Simulation summary

Crystal; Space group; Case; observed; Functional; Remark; Result
Sb2S3; P-3m1; -; -; PET-OMat-S+D3(BJ) (machine-learned potential); -; "Hill-averaged shear modulus G_H 16.52 GPa; modulus of elasticity (Hill average) 43.39 GPa; C11 75.01 GPa; C12 35.74 GPa; C13 24.77 GPa; C33 45.04 GPa"
FeCoB; Ima2; +1.5% biaxial strain in the (001) plane; -; PBEsol; -; "largest B–ligand distance in the first coordination shell 2.156 Å; strain along the (001) plane normal -1.213 %"
beta-Sn3N4; P63/m; -; -; PBE+D3(BJ); -; volume 17 Å^3/atom
WC-type WN; -; under biaxial strain of +2% in the (0001) plane; -; PET-MAD-S 1.6 (machine-learned potential); without LO-TO splitting; ω_max(Γ) 422 cm-1
AgBS₂; R3m, No. 160; -; -; PBE; -; "density 4.533 g cm⁻³; mean NN distance 2.015 Å; a 3.406 Å; c lattice constant 20.00 Å; ⟨d_NN⟩ (Ag site, 4-fold coordination) 2.532 Å"
ordered Hf₀.₅Zr₀.₅Ni₃; P6̄m2, No. 187; ε_[112̄0] = +1%, uniaxial; -; PBE; -; volume 13 Å^3/atom
TiZr2O6; Immm; at 4 GPa; -; PBEsol; -; calculated direct gap E_g,dir 1.873 eV
SnGeRhVTe6; -; sheet, +2.4% biaxial strain in its plane; -; PBE; -; "mean NN distance 2.685 Å; thickness d from the bottommost to the topmost atom 3.276 Å; shortest Te–neighbor distance in the first coordination shell 2.665 Å; largest Te–ligand distance in the first coordination shell 2.850 Å"
SiC; P-6m2; -; SiC (moissanite (hexagonal), P63mc): density = 3.2 g/cm³; PBEsol; -; "density 3.715 g cm⁻³; mean NN distance 2.082 Å; a 2.845 Å; c lattice constant 2.558 Å; closest interatomic contact involving silicon 2.082 Å"
rock salt AgCl; Fm3̄m, No. 225; in the unit cell of NaCl; unstrained AgCl (Fm-3m): highest zone-centre phonon = 105 cm⁻¹ (290 K, far-infrared reflection); PBEsol; without LO-TO splitting; ω_max(Γ) 73 cm-1
SrPbHfTiO6; I-4; +2% biaxial strain in the (100) plane; -; PBEsol; -; "harmonic average of the effective mass of holes over crystal directions 1.026 m_e; strain-induced change in total energy 8.150 meV atom⁻¹; mean biaxial stress (tension positive) 4.861 GPa"
A15 V₃As; -; under biaxial strain of +1% in the (110) plane; -; PBE; without LO-TO splitting; ω_max(Γ) 284 cm-1
Hf2ZrC3; I4/mmm; on the lattice of Hf2TaC3; -; r2SCAN; -; D(E) averaged from about 0.2 eV below to about 0.2 eV above E_F 0.115 states/eV per atom
ordered Sc₀.₆Ga₀.₄N; I4/mmm, No. 139; -; -; PBEsol; doubtful: the gap is so narrow that the bands may be crossed or inverted; calculated bandgap energy 0.1 eV
CdPbO₂; P4mm, No. 99; -; -; rVV10; doubtful: the gap is so narrow that the bands may be crossed or inverted; calculated bandgap energy 0.1 eV
Pb2CaI6; P3m1; +0.75% biaxial strain in the (0001) plane; -; r2SCAN+D3(BJ); -; harmonic average of the effective mass of holes over crystal directions 0.912 m_e
CoRuAl2; Fm-3m; -; -; r2SCAN; doubtful; D(E) averaged from about 0.2 eV below to about 0.2 eV above E_F 0.362 states/eV per atom
Pb2ZrNbO6; Fm-3m; -; -; AM05; -; D(E) averaged from about 0.2 eV below to about 0.2 eV above E_F 0.373 states/eV per atom
WS₃; Pm3̄m, No. 221; -; -; PBEsol; -; "density 4.657 g cm⁻³; mean NN distance 2.320 Å; a 4.639 Å; ⟨d_NN⟩ (S site, 2-fold coordination) 2.320 Å"
ordered In₀.₇₅Ga₀.₂₅Se₀.₇₅S₀.₂₅; P3m1, No. 156; -; -; MACE-MPA-0+D3(BJ) (machine-learned potential); -; "Hill-averaged shear modulus G_H 18.26 GPa; modulus of elasticity (Hill average) 46.44 GPa; C11 76.04 GPa; C12 28.08 GPa; C13 13.10 GPa; C33 53.32 GPa"
ordered In₀.₂₅Ga₀.₅Sc₀.₂₅N; P3m1, No. 156; ε_[0001] = -1%, uniaxial; -; PBEsol; -; avg. transverse strain ε_T 0.281 %
IrPt; C2/m, No. 12; -; -; PBE; -; volume 15 Å^3/atom
AlSb; P4/mmm, No. 123; -; AlSb (zincblende, F-43m): density = 4.22 g/cm³; r2SCAN; -; "density 4.841 g cm⁻³; mean NN distance 2.717 Å; a 2.967 Å; ⟨d_NN⟩ (Al site, 6-fold coordination) 2.884 Å"
Ir₆AgNi; P6̄m2, No. 187; -; -; vdW-DF-C09; doubtful: it includes the strain energy of another functional's geometry; ΔH_f 0.3 eV per atom
Mg₄Ga₂O₇; P6₃/mmc, No. 194; -; -; HSE06@PBE; -; calculated direct gap E_g,dir 4.333 eV
ordered Sn₀.₅Si₀.₅O₂; Cmmm, No. 65; under biaxial strain of +2.4% in the (001) plane; -; PBE; -; lowest optical phonon frequency at Γ (imaginary shown as negative) 151.9 cm-1
eta2-AlCu; C2/m, No. 12; under biaxial strain of +1.2% in the (100) plane; unstrained AlCu (C2/m): volume = 14.03 Å³/atom (diffraction); EAM (force field); -; volume 14 Å^3/atom
ordered Ge₀.₂₅Si₀.₇₅O₂; C2/m, No. 12; under biaxial strain of -0.5% in the (100) plane; -; HSE06@PBE; -; calculated direct gap E_g,dir 5.649 eV
Ru₂Co; P3̄m1, No. 164; -; -; PET-OMat-S (machine-learned potential); -; ΔH_f 0.2 eV per atom
ScTaO4; Pc; -; -; LDA; without LO-TO splitting; ω_max(Γ) 806 cm-1
ordered LiTa₀.₅Nb₀.₅O₃; Amm2, No. 38; under biaxial strain of +3% in the (100) plane; -; PBEsol; -; calculated direct gap E_g,dir 3.434 eV
zinc blende AlP; -; under biaxial strain of +2.25% in the (001) plane; unstrained AlP (F-43m): zone-centre TO phonon = 54.6 meV (300 K); PET-OMAD-S (machine-learned potential); without LO-TO splitting; ω_max(Γ) 422 cm-1